DFT results

crystal  symmetry  method  V/N [Å³ per atom]  measured
Ti3Mo2Rh  P4/mmm  SG4  15.0  -
ordered Sr0.25Ca0.75Ag2Al2  I4mm  HISS  21.3  -
Sm2SbO2  I4/mmm  GGA-PBEsol  20.2  -
InGa2Al2P5  Cm  HSE  21.4  -
Tl2NbF4  Fmmm  PET-OMat-S (machine-learned potential)  23.9  -
NiLaGe2  Pnma  r²SCAN  19.6  -
ZnAgCuSiSe2Te2  C2  HSE  25.6  -
W7Ta  P-4m2  r²SCAN  16.4  -
Ga3In2AlPAs5  R3  HSE  24.1  -
lanthanum indium oxide  P21/m  HSE  16.4  LaInO3 (Pnma): volume = 13.97 Å³/atom (295 K, diffraction)
Rh4Zr3Mg  R-3m  r2SCAN+D3(BJ)-ATM  17.0  -
Li3TbBi2  P-3m1  GGA-PBEsol  22.2  volume = 22.48 Å³/atom (200 K, diffraction)
AlGaAu2Ba  P4/nmm  MACE-MPA-0 (machine-learned potential)  23.5  -
Rh8Cu  I4/mmm  SevenNet-l3i5 (machine-learned potential)  14.0  -
Cu4VNb  C2/m  PET-OMat-S (machine-learned potential)  13.2  -
In3Rh2  P-3m1  GGA-PBEsol  18.9  -